First-principles data

| Compound | Symmetry | System | experiment | Theory | Result |
|---|---|---|---|---|---|
| tetragonal NaC (disodium acetylide) | I41/acd, no. 142 | - | - | PBE+D4 | computed E_g (direct) 3.628 eV |
| litharge (plumbous oxide) | - | 2D slab, 4-layer slab | bulk PbO (P4/nmm): band gap = 1.94 eV (300 K, optical absorption) | DFT-LDA | computed band gap E_g 1.53 eV |